Calculated properties

| compound | symmetry | functional | atomic volume [Å^3/atom] | experiment |
|---|---|---|---|---|
| KScS2 | P-3m1 | GGA-PBEsol | 23 | KScS2 (R-3m): volume = 22.76 Å³/atom (292 K, diffraction) |